First-principles data

- Ga2B2N2SbAs (space group Cm): r²SCAN volume per atom 13.9 Å³/atom
- ordered HgCuAs0.75P0.25 (space group I4mm): HSE volume per atom 18.2 Å³/atom
- LISe (space group R-3m): r2SCAN+rVV10 volume per atom 21.4 Å³/atom
- SrMgZnN2 (space group I4mm): GGA-PBEsol volume per atom 15.9 Å³/atom
- magnesium orthogermanate (space group Fd-3m), +2% biaxial strain in the (001) plane: PET-OMat-S (machine-learned potential) volume per atom 10.6 Å³/atom; vs measured: unstrained Mg2GeO4 (Fd-3m): volume = 10.01 Å³/atom (diffraction)
- Ta8MnMo (space group P-1): AM05 volume per atom 16.6 Å³/atom
- Ta2Se5 (space group Cmmm): SevenNet-0 (machine-learned potential) volume per atom 29.4 Å³/atom
- BaPd2Al (space group Pmmn): GGA-PBEsol volume per atom 23.1 Å³/atom
- BiOF (space group P63mc): GGA-PBEsol volume per atom 13.9 Å³/atom; vs measured: BiOF (P4/nmm): volume = 14.66 Å³/atom (diffraction)
- RuCo2Ag (space group P3m1): MACE-MPA-0 (machine-learned potential) volume per atom 13.5 Å³/atom
- BaAuIn3 (space group I4mm), +1% biaxial strain in the (110) plane: GGA-PBEsol volume per atom 27.3 Å³/atom
- Mg2SnS3O (space group Cm): PET-OMAD-S (machine-learned potential) volume per atom 21.2 Å³/atom
- Ir5Ag (space group P4/mmm): PET-OMat-S (machine-learned potential) volume per atom 15.0 Å³/atom
- SrWO4 (space group R-3m): N12 volume per atom 12.0 Å³/atom
- SrCaIr4Ge4 (space group Cmmm), +1.5% biaxial strain in the (001) plane: r²SCAN volume per atom 18.9 Å³/atom
- Ag2SrCdCl6 (space group R3): MS1 volume per atom 26.9 Å³/atom
- LiTaOsSn (space group F-43m): DFT-LDA volume per atom 15.2 Å³/atom
- Si3C (space group P-3m1), +2% uniaxial strain along [11-20]: MEAM (force field) volume per atom 15.3 Å³/atom
- CdAs2 (space group I4122), -1.5% uniaxial strain along [110]: GGA-PBEsol volume per atom 24.3 Å³/atom
- In2AlN3 (space group P-3m1), at 3 GPa: GGA-PBEsol volume per atom 11.0 Å³/atom
- cadmium orthosilicate (space group Pbam): HSE volume per atom 10.7 Å³/atom
- TaAu5 (space group C2/m): CHGNet 0.3.0 (machine-learned potential) (remark: doubtful: it relaxed to a cell whose proportions differ from the given one's by over 8%) volume per atom 18.1 Å³/atom
- Cs2NaRhI4Br2 (space group C2/m): GGA-PBEsol volume per atom 38.2 Å³/atom
- WPd3In2 (space group P4/mmm): r²SCAN volume per atom 16.6 Å³/atom
- ordered Hf0.5Zr0.5SSe (space group P2/m): rVV10 volume per atom 24.4 Å³/atom
- Ni2As (space group Fm-3m): HSE12 volume per atom 13.0 Å³/atom
- titanium monoarsenide (space group P-6m2), -3% biaxial strain in the (0001) plane: HSE volume per atom 16.6 Å³/atom
- ordered CdSe0.8Te0.2 (space group C2/m): DFT-LDA volume per atom 22.9 Å³/atom
- MoPb2 (space group I4/mcm): mBEEF volume per atom 22.2 Å³/atom
- Ga4PAsSb2 (space group Amm2): r²SCAN volume per atom 25.0 Å³/atom
- RbSnAs (space group P3m1): vdW-DF volume per atom 36.9 Å³/atom
- PtPd2 (space group I4/mmm): DFT-LDA volume per atom 14.3 Å³/atom